First-principles data

Compound & Space group & Case & Functional & Result & measured \\
\hline
tetragonal MgTe & P42/mnm, No. 136 & under an applied pressure of 1 GPa & DFT (LDA) & average volume per atom 32.9 Å³ per atom & MgTe (P63mc) at ambient pressure: volume = 33.00 Å³/atom (diffraction) \\
trigonal GeSn2 & P3m1, No. 156 & - & hybrid DFT (HSE06) & calculated bandgap energy 0.00 eV & - \\
rhombohedral Au8SeF6 & R-3, No. 148 & in the Au8SF6 lattice & DFT (r2SCAN) & lowest ω_opt(Γ) (< 0 if imaginary) -33.54 cm-1 & - \\
monoclinic HfS3 & P21/m, No. 11 & ε_[010] = +3%, uniaxial & HSE06+D3 & average volume per atom 20.9 Å³ per atom & - \\